Simulation summary

crystal  space group  case  experiment  theory  result
Zn3Cd5Se4Te4  Cm  -  -  HSE06 hybrid DFT  calculated minimum direct energy gap 1.061 eV; median energy of optical transitions 5.397 eV
beryllium selenide  P-3m1  -  BeSe (zincblende, F-43m): smallest direct gap 5.5 eV (direct gap at zone centre)  LMBJ  calculated minimum direct energy gap 5.003 eV
Ga2AlN3  P3m1  (0001) biaxial strain, ε_∥ = +2%, ε_⊥ = 0  Ga2AlN3 (alloy, P63mc): band gap 4.09 eV (film, photoluminescence peak)  GLLB-SC  calculated minimum direct energy gap 3.684 eV
C10H18Br2N4S2Sn  P-1  1 GPa  -  DD-PBE0  calculated minimum direct energy gap 5.614 eV